Computed values

Within r²SCAN, ScAu$_{4}$In (C2/m, No. 12) is found to have a net magnetic moment of 0.00 μB per atom.
Within derived from HSE06, and from the Bethe-Salpeter equation (on r2SCAN's bands, from G0W0's gap), with any spin-orbit correction, cubic SrTiO$_{3}$ is found to have a photon energy of the first bright exciton, with its try's spin-orbit shift of 3.77 eV.
MgHfN$_{2}$ (I4$_{1}$/amd, No. 141) (start: r²SCAN) was studied in G₀W₀@r2SCAN, where its least direct gap by G0W0 from r2SCAN equals 1.91 eV and its excess of the least direct gap over the band gap by G0W0 from r2SCAN equals 0.00 eV.
Within G₀W₀@r2SCAN, Mg$_{2}$Ir$_{2}$Ge (Immm, No. 71) is found to have a lifetime of electrons at 2 eV by G0W0 of 6.4 fs, an inelastic mean free path of electrons at 2 eV by G0W0 of 4.9 nm, an inelastic mean free path of electrons at 5 eV by G0W0 of 1.9 nm, a lifetime of holes at 2 eV by G0W0 of 6.3 fs and an inelastic mean free path of holes at 2 eV by G0W0 of 2.0 nm.
Within r2SCAN+D4, SiAs$_{4}$Te$_{7}$ (P$\bar{3}$m1, No. 164) is found to have a shear modulus of 25 GPa and a Young's modulus of 61 GPa.
Al (Fm$\bar{3}$m, No. 225) was studied in r²SCAN, where its volume equals 16.0 Å³ per atom. Experimentally, it has a volume of 16.60 Å³/atom (diffraction).
Mg$_{2}$InPN$_{4}$ (Pc, No. 7) was studied in HSE06+D3, where its formation energy equals -0.85 eV per atom.
the Sc$_{2}$Zr$_{5}$O$_{13}$ (12$\bar{1}$) surface (P1, No. 1) was studied in r²SCAN, where its surface energy equals 1.07 J/m².